{"formula": "Cd5MgTe6", "sg": "#115", "case": "Sb substitutional on Te (SbTe) (site 1 of 3), 1 in 12", "xc": "HSE06 hybrid DFT", "calculated maximum gap around the Fermi energy [eV]": 1.208, "calculated ε(lowest unoccupied) − ε(highest occupied) [eV]": 0.000}
{"formula": "BrCsGeI2", "sg": "#1", "case": "Cl substitutional on I (ClI), 1 in 14", "xc": "r2SCAN meta-GGA", "calculated maximum gap around the Fermi energy [eV]": 1.266, "calculated ε(lowest unoccupied) − ε(highest occupied) [eV]": 1.266}
{"formula": "SSe3Zn4", "sg": "#115", "xc": "DD-PBE0", "calculated maximum gap around the Fermi energy [eV]": 2.584, "calculated ε(lowest unoccupied) − ε(highest occupied) [eV]": 2.584}
{"formula": "Rb2CuAuCl6", "sg": "I4/mmm", "xc": "ωB97X", "remark": "doubtful", "calculated maximum gap around the Fermi energy [eV]": 5.583, "calculated ε(lowest unoccupied) − ε(highest occupied) [eV]": 5.583}
{"formula": "H4I2MgO2", "sg": "#12", "case": "Te substitutional on I (TeI), 1 in 6", "xc": "WC", "calculated maximum gap around the Fermi energy [eV]": 2.876, "calculated ε(lowest unoccupied) − ε(highest occupied) [eV]": 0.000}
{"formula": "AlCOY", "sg": "#186", "case": "Si substitutional on C (SiC), 1 in 8", "xc": "evGW0@r2SCAN", "calculated maximum gap around the Fermi energy [eV]": 1.667, "calculated ε(lowest unoccupied) − ε(highest occupied) [eV]": 1.667}
{"formula": "Mg4STe3", "sg": "#31", "xc": "DSH", "calculated maximum gap around the Fermi energy [eV]": 3.932, "calculated ε(lowest unoccupied) − ε(highest occupied) [eV]": 3.932}
{"formula": "Al2O7Rb2Sb2", "sg": "#164", "case": "N substitutional on O (NO) (5-fold site), 1 in 14", "xc": "TASK", "remark": "doubtful", "calculated maximum gap around the Fermi energy [eV]": 2.110}
{"formula": "beta-V2O5", "sg": "P21/m", "case": "Li substituting for V (4-fold site), 1 in 8", "xc": "rVV10", "calculated maximum gap around the Fermi energy [eV]": 0.295, "calculated ε(lowest unoccupied) − ε(highest occupied) [eV]": 0.000, "experiment": "undoped V2O5 (Pmmn): band gap = 2.3 eV"}
{"formula": "BBaF5", "sg": "#31", "case": "Ge substitutional on B (GeB), 1 in 4", "xc": "HSE06 hybrid DFT", "calculated maximum gap around the Fermi energy [eV]": 3.497, "calculated ε(lowest unoccupied) − ε(highest occupied) [eV]": 2.651, "net spin magnetisation per cell [μB]": 1}
{"formula": "Ga8NP7", "sg": "R3", "xc": "mTASK", "calculated maximum gap around the Fermi energy [eV]": 0.577, "calculated ε(lowest unoccupied) − ε(highest occupied) [eV]": 0.577}
{"formula": "Mg3MoO6", "sg": "R3", "xc": "DFT (PBEsol)", "calculated maximum gap around the Fermi energy [eV]": 2.499, "calculated ε(lowest unoccupied) − ε(highest occupied) [eV]": 2.499}
{"formula": "Cu8Zn4Sn4SeS15", "sg": "Cm", "xc": "B3PW91", "calculated maximum gap around the Fermi energy [eV]": 1.589, "calculated ε(lowest unoccupied) − ε(highest occupied) [eV]": 1.589}
{"formula": "Ruddlesden-Popper Ba2ZrO4", "sg": "I4/mmm", "xc": "HSE12", "calculated maximum gap around the Fermi energy [eV]": 5.090, "calculated ε(lowest unoccupied) − ε(highest occupied) [eV]": 5.090}
{"formula": "CdMgSe3Zn", "sg": "#8", "xc": "SOGGA11-X", "calculated maximum gap around the Fermi energy [eV]": 4.315, "calculated ε(lowest unoccupied) − ε(highest occupied) [eV]": 4.315}
{"formula": "Au2BaO2", "sg": "#141", "case": "neutral H interstitial defect (H(i)), 30-atom cell", "xc": "revM11", "remark": "doubtful: a hybrid seldom loses a moment, so this one has probably kept a false state from its start", "calculated maximum gap around the Fermi energy [eV]": 2.017, "calculated ε(lowest unoccupied) − ε(highest occupied) [eV]": 0.000, "net spin magnetisation per cell [μB]": 0.000, "maximum local spin moment [μB]": 0.000}
{"formula": "Al4As3Sb", "sg": "#8", "case": "Ga substitutional on Al (GaAl) (site 3 of 6), 1 in 24", "xc": "SCAN0", "calculated maximum gap around the Fermi energy [eV]": 2.423, "calculated ε(lowest unoccupied) − ε(highest occupied) [eV]": 2.423}
{"formula": "Lu4O12Zr3", "sg": "#2", "case": "neutral O-site vacancy (VO) (site 6 of 6), 38-atom cell", "xc": "DFT (PBEsol)", "calculated maximum gap around the Fermi energy [eV]": 2.845, "calculated ε(lowest unoccupied) − ε(highest occupied) [eV]": 1.018}
{"formula": "FePS", "sg": "#14", "case": "Si substitutional on P (SiP), 6.25% Si", "xc": "HSE06 hybrid DFT", "calculated maximum gap around the Fermi energy [eV]": 0.910, "calculated ε(lowest unoccupied) − ε(highest occupied) [eV]": 0.000, "experiment": "undoped FePS (arsenopyrite type, P21/c): band gap = 0.25 eV (ceramic, thermal gap, from data above 500 K, resistivity versus temperature)"}
{"formula": "CdFr2Te2", "sg": "#72", "xc": "r2SCAN meta-GGA", "calculated maximum gap around the Fermi energy [eV]": 2.090, "calculated ε(lowest unoccupied) − ε(highest occupied) [eV]": 2.090}
{"formula": "α-N3Rb", "case": "Na substitutional on Rb (NaRb), 1 in 8", "xc": "DD-RSH-CAM", "calculated maximum gap around the Fermi energy [eV]": 7.630, "calculated ε(lowest unoccupied) − ε(highest occupied) [eV]": 7.630}
{"formula": "ceria (CeO2)", "case": "C substitutional on O (CO), 1 in 32", "xc": "DD-RSH-CAM", "calculated maximum gap around the Fermi energy [eV]": 1.466, "calculated ε(lowest unoccupied) − ε(highest occupied) [eV]": 1.092, "net spin magnetisation per cell [μB]": 2, "maximum local spin moment [μB]": 0.791, "experiment": "undoped CeO2 (fluorite, Fm-3m): band gap = 3.2 eV (single crystal, UV-visible absorption)"}
{"formula": "Ge5Si3", "sg": "#38", "xc": "DD-PBE0", "calculated maximum gap around the Fermi energy [eV]": 0.553, "calculated ε(lowest unoccupied) − ε(highest occupied) [eV]": 0.553}
{"formula": "2H-AsGa", "case": "Rh substitutional on Ga (RhGa), 1 in 24", "xc": "r2SCAN50", "calculated maximum gap around the Fermi energy [eV]": 2.705, "calculated ε(lowest unoccupied) − ε(highest occupied) [eV]": 2.705, "experiment": "AsGa (phase not stated): band gap = 1.43 eV (low-temperature grown)"}
{"formula": "F5OSn2", "sg": "#12", "case": "S substitutional on O (SO), 1 in 4", "xc": "mBEEF", "calculated maximum gap around the Fermi energy [eV]": 2.682, "calculated ε(lowest unoccupied) − ε(highest occupied) [eV]": 2.682}
{"formula": "At6Fr2LiY", "sg": "#225", "xc": "HSE06 hybrid DFT", "calculated maximum gap around the Fermi energy [eV]": 3.523, "calculated ε(lowest unoccupied) − ε(highest occupied) [eV]": 3.523}
{"formula": "C2N4Si", "sg": "#224", "case": "Sn substitutional on Si (SnSi), 12.5% Sn", "xc": "PBE0", "remark": "doubtful: the cell isn't fully relaxed", "calculated maximum gap around the Fermi energy [eV]": 5.493, "calculated ε(lowest unoccupied) − ε(highest occupied) [eV]": 5.493}
{"formula": "CuLa2LiO2S2", "sg": "#115", "case": "Cd substitutional on Cu (CdCu), 1 in 4", "xc": "HSE06 hybrid DFT", "calculated maximum gap around the Fermi energy [eV]": 2.365, "calculated ε(lowest unoccupied) − ε(highest occupied) [eV]": 0.000}
{"formula": "Cd3S4TeZn2", "sg": "#44", "case": "neutral Cd-site vacancy (VCd) (site 1 of 3), 30-atom cell", "xc": "HSE06 hybrid DFT", "calculated maximum gap around the Fermi energy [eV]": 1.605, "calculated ε(lowest unoccupied) − ε(highest occupied) [eV]": 1.605}
{"formula": "scheelite-type LuO4V", "sg": "#88", "case": "Er substitutional on vanadium (Er(V)), 1 in 8", "xc": "HSE06 hybrid DFT", "remark": "doubtful", "calculated maximum gap around the Fermi energy [eV]": 2.673, "experiment": "undoped LuO4V (I41/amd): band gap = 3.8 eV (single crystal)"}
{"formula": "BiO4V", "sg": "#52", "case": "neutral O-site vacancy (v(O)) (3-fold site), 48-atom cell", "xc": "CAM-B3LYP", "calculated maximum gap around the Fermi energy [eV]": 4.295, "calculated ε(lowest unoccupied) − ε(highest occupied) [eV]": 4.295}
{"formula": "Ca2O3Zn", "sg": "#71", "xc": "DSH", "calculated maximum gap around the Fermi energy [eV]": 5.719, "calculated ε(lowest unoccupied) − ε(highest occupied) [eV]": 5.719}